Computed values

| crystal | space group | case | theory | remark | result | measured |
|---|---|---|---|---|---|---|
| GaN | - | (11-20) biaxial strain, ε = +0.8% | GFN1-xTB (tight binding) | - | V/N 13.1 Å³/atom | unstrained GaN (P63mc): volume 11.52 Å³/atom (diffraction) |
| lonsdaleite (C) | - | (0001) biaxial strain, ε = +2% | SCC-DFTB (tight binding) | - | hole eff. mass (directional harmonic avg.) 0.563 mₑ; E_strain 19.90 meV per atom; avg. in-plane stress (+ = tension) 26.85 GPa | unstrained C (diamond, Fd-3m): hole mass 1.1 m_e (300 K) |
| monoclinic TiNb3 | P2/m | - | DFT-PBE | doubtful | mean Fermi velocity ⟨vF⟩ 3.290 10⁵ m/s | - |
| orthorhombic Mn3FePd3Ni | Imm2 | -1.5% uniaxial strain parallel to [100] | DFT-PBEsol | not the ground state | distance from Mn to its farthest first-shell neighbor 2.753 Å; mean strain normal to the load axis 0.497 % | - |
| orthorhombic Ti3VO8 | C222 | -3% uniaxial strain parallel to [100] | PBEsol+U | - | net magnetic moment μ 0.08 μ_B/atom | - |
| PtIn2 | Fm-3m | - | DFT-PBE | - | lowest zone-center optical phonon frequency (negative if imaginary) 128.5 1/cm | - |
| cubic GaP | Pa-3 | - | RPBE | - | VRH shear modulus G 50.02 GPa; Hill Young's modulus EH 120.5 GPa; second-order elastic constant C11 134.1 GPa; second-order elastic constant C12 34.70 GPa; second-order elastic constant C44 50.24 GPa | GaP (F-43m): shear modulus 56.5 GPa, Young's modulus 142 GPa |
| GdRu2Ge2 | I4/mmm | -1% biaxial strain in the (001) plane | DFT-PBEsol | - | lattice strain Δd/d0 of the (001) planes 1.087 % | - |